Calculations on orthorhombic intermetallic Ti₅WRu₆ (Immm, no. 71) with r2SCAN yield an E_form of -0.66 eV/atom.

With HSE06, we obtain for Hf4C2SbAs (P-6m2) (remark: doubtful: it includes the strain energy of another functional's geometry) an E_form of -0.98 eV/atom.

Calculations on orthorhombic intermetallic TiNb₂Ru₆Al₃ (Immm, no. 71) with MACE-MPA-0 (machine-learned potential) yield an E_form of -0.70 eV/atom.

With PBEsol+D3(BJ), we obtain for monoclinic indium gallium antimonide In₅GaSb₆ (C2, no. 5) (remark: doubtful: it includes the strain energy of another functional's geometry) an E_form of -0.01 eV/atom.

Calculations on cubic lithium hexafluorophosphate (Fm-3m, no. 225) with PET-MAD-S 1.6 (machine-learned potential) yield an E_form of -2.96 eV/atom. In experiments on LiPF6 (R-3), the formation enthalpy is -2296 kJ/mol (298.15 K).

With rev-vdW-DF2, we obtain for monoclinic Bi₃GaS₃Te₃ (Pm, no. 6) an E_form of -0.34 eV/atom.

Calculations on tetragonal AgIn₂AsSe₂ (I-4m2, no. 119) with r2SCAN yield an E_form of -0.48 eV/atom.

With vdW-DF-C09, we obtain for orthorhombic yttrium tungsten nitride YWN₃ (Ama2, no. 40) (remark: doubtful: it includes the strain energy of another functional's geometry) an E_form of -1.38 eV/atom.

Calculations on Mg4SnSe2STe2 (Pm) with SevenNet-0 (machine-learned potential) yield an E_form of -0.91 eV/atom.

Calculations on Hf2ZrFe (Cmc21) with PBEsol yield an E_form of -0.15 eV/atom.

With HSE06+D3(BJ), we obtain for an ultrathin sheet of monoclinic Ta₂Mo₃S₅Se₅ (Cm, no. 8) (1-layer slab) (remark: doubtful: it includes the strain energy of another functional's geometry) an E_form of -0.81 eV/atom.

Calculations on orthorhombic intermetallic Ir₂RhAl₈ (Immm, no. 71) with r2SCAN yield an E_form of -0.70 eV/atom.

Calculations on orthorhombic intermetallic Zr₅FePt₂ (Pbam, no. 55) with r2SCAN yield an E_form of -0.59 eV/atom.

Calculations on tetragonal Pd₄Pt₄Si₃Ge (I4mm, no. 107) with HSE06 yield an E_form of -0.77 eV/atom.

With LDA, we obtain for monoclinic Zn₂CdIn₃P₃Se₃ (Cm, no. 8) (remark: doubtful: it includes the strain energy of another functional's geometry) an E_form of -0.41 eV/atom.

Calculations on monoclinic intermetallic Ru₄IrRh₃Co₆ (Pm, no. 6) with PET-OMat-S (machine-learned potential) yield an E_form of 0.10 eV/atom.

Calculations on Al6AsP5 (R3) with WC yield an E_form of -0.58 eV/atom.

Calculations on Pt6Ni2Al (C2/m) with PET-OMat-S (machine-learned potential) yield an E_form of -0.34 eV/atom.

Calculations on orthorhombic palladium nickel telluride Pd₂NiTe₂ (Ibam, no. 72) with BEEF-vdW (remark: doubtful: it includes the strain energy of another functional's geometry) yield an E_form of -0.28 eV/atom.

Calculations on Ga3Al2BAs6 (C2) with HSE06 yield an E_form of -0.38 eV/atom.

With r²SCAN-L, we obtain for hexagonal strontium copper phosphide SrCuP (P-6m2, no. 187) (remark: doubtful: it includes the strain energy of another functional's geometry) an E_form of -0.89 eV/atom.

With HSE06, we obtain for tetragonal intermetallic Ni₄Cu₅ (I4/mmm, no. 139) (remark: doubtful: it includes the strain energy of another functional's geometry) an E_form of 0.06 eV/atom.

With AM05, we obtain for monoclinic TiGeN₂O (Cc, no. 9) (remark: doubtful: it includes the strain energy of another functional's geometry) an E_form of -1.21 eV/atom.

With SOGGA11, we obtain for monoclinic LuScMn₂Fe₂C₄ (C2, no. 5) an E_form of -0.51 eV/atom.

With SevenNet-l3i5 (machine-learned potential), we obtain for tetragonal ThCuPO (P4/nmm, no. 129) an E_form of -2.00 eV/atom.

With PET-OMat-S (machine-learned potential), we obtain for Li4Ba2Cd4SiGe3 (Cm) an E_form of -0.38 eV/atom.

Calculations on monoclinic intermetallic TiMo₈ (C2/m, no. 12) with N12 (remark: doubtful: it includes the strain energy of another functional's geometry) yield an E_form of -0.08 eV/atom.

With PBEsol, we obtain for monoclinic intermetallic YIr₃ (C2/m, no. 12) an E_form of -0.55 eV/atom.

With WC, we obtain for rhombohedral sodium yttrium chloride (R-3, no. 148) an E_form of -2.06 eV/atom.

Calculations on orthorhombic manganese aluminum silicide MnAlSi (Pnma, no. 62) with PBEsol yield an E_form of -0.44 eV/atom.

With r²SCAN+SOC, we obtain for tetragonal intermetallic Sc₄ZrAg₅ (P4/mmm, no. 123) (remark: doubtful: it includes the strain energy of another functional's geometry) an E_form of -0.22 eV/atom.

Calculations on monoclinic intermetallic Ti₃RhIr₈ (P2/m, no. 10) with LDA (remark: doubtful: it includes the strain energy of another functional's geometry) yield an E_form of -0.72 eV/atom.